DFT results

Calculations on Li3RhAl2 (P4/mmm, no. 123) with r²SCAN yield a volume of 16 Å3/atom.

Calculations on AgAuCl4 (C2/c, no. 15) with HSE06+D3 yield a volume of 24 Å3/atom. In experiments on AgAuCl4 (C2/c), the volume is 24.88 Å³/atom (diffraction).

Calculations on SrYS2 (R-3m) with GGA-PBEsol yield a volume of 23 Å3/atom.

Calculations on BiCuHgSe3 (Pc, no. 7) with r²SCAN+rVV10 yield a volume of 25 Å3/atom.

With r²SCAN, we obtain for Re2Si (Pnma, no. 62) a volume of 14 Å3/atom.

With r²SCAN, we obtain for Ca2SiO4 (P212121) (no spin) a volume of 13 Å3/atom. Experimentally, Ca2SiO4 (P21/c) has a volume of 14.02 Å³/atom (298 K, diffraction).

With optB86b-vdW, we obtain for Si3P2S7 (C2, no. 5) a volume of 25 Å3/atom.

Calculations on Sc2Ni4PbSn (P4/mmm, no. 123) with r²SCAN yield a volume of 15 Å3/atom.

With r²SCAN, we obtain for Li3Pt2Ag (P-3m1, no. 164) a volume of 14 Å3/atom.

Calculations on langbeinite (K2Mg2(SO4)3) with r²SCAN yield a volume of 13 Å3/atom. Measurements on it find a volume of 12.84 Å³/atom (diffraction).

Calculations on CaMg2Rh (Cmcm, no. 63) with r²SCAN yield a volume of 22 Å3/atom.

Calculations on LiN3 (C2/m) with r²SCAN yield a volume of 11 Å3/atom.

Calculations on CsAgMgTe2 (I-4m2, no. 119) with r²SCAN+rVV10 yield a volume of 33 Å3/atom.

With r²SCAN, we obtain for Y2GeO5 (C2/c, no. 15) a volume of 14 Å3/atom. Experimentally, it has a volume of 14.09 Å³/atom (300 K, diffraction).

With r²SCAN, we obtain for KNaCdO2 (C2/c, no. 15) a volume of 17 Å3/atom.

With r²SCAN, we obtain for Rb2UTiO6 (R3m, no. 160) a volume of 14 Å3/atom.

With GGA-PBEsol, we obtain for YNb4TcOs4 (P4/mmm, no. 123) a volume of 17 Å3/atom.

With r²SCAN+rVV10, we obtain for SrSbS2I (P2_12_12_1, no. 19) a volume of 32 Å3/atom.

Calculations on Cs2TlH2 (R-3m) with r²SCAN yield a volume of 36 Å3/atom.

Calculations on PtAu (P6_3/mmc, no. 194) with GGA-PBEsol yield a volume of 16 Å3/atom.

Calculations on InTaF6 (R-3, no. 148) with r²SCAN+rVV10 yield a volume of 15 Å3/atom.

With r²SCAN+D4, we obtain for LiLuC (F-43m, no. 216) a volume of 14 Å3/atom.

Calculations on NaAu(IO3)4 (P1, no. 1) with r²SCAN yield a volume of 16 Å3/atom. When it is measured, the volume is 15.52 Å³/atom (293 K, diffraction).

Calculations on La2SbBr2 (P-3m1, no. 164) with r²SCAN+rVV10 yield a volume of 35 Å3/atom.

With r²SCAN+rVV10, we obtain for NaGaTe2 (I4/mcm, no. 140) a volume of 28 Å3/atom.

With r²SCAN, we obtain for SnF3 (Fm-3m) a volume of 21 Å3/atom.

Calculations on HgBr (R-3m, no. 166) with optB86b-vdW yield a volume of 37 Å3/atom. As measured, HgBr (I4/mmm) has a volume of 30.00 Å³/atom (diffraction).

With r²SCAN+rVV10, we obtain for PbGa2SiS6 (P1) a volume of 23 Å3/atom.

With optB86b-vdW, we obtain for (NO2)BF4 (P1, no. 1) a volume of 12 Å3/atom. Measurements on (NO2)BF4 (P21/c) find a volume of 12.36 Å³/atom (100 K, diffraction).

Calculations on CsIBr2 (R-3m, no. 166) with rev-vdW-DF2 yield a volume of 39 Å3/atom.

Calculations on Rb2MnVBr6 (P2_1/c, no. 14) with r²SCAN+U+rVV10 yield a volume of 29 Å3/atom.

With r²SCAN, we obtain for Ru2ZnTe (Fm-3m) a volume of 15 Å3/atom.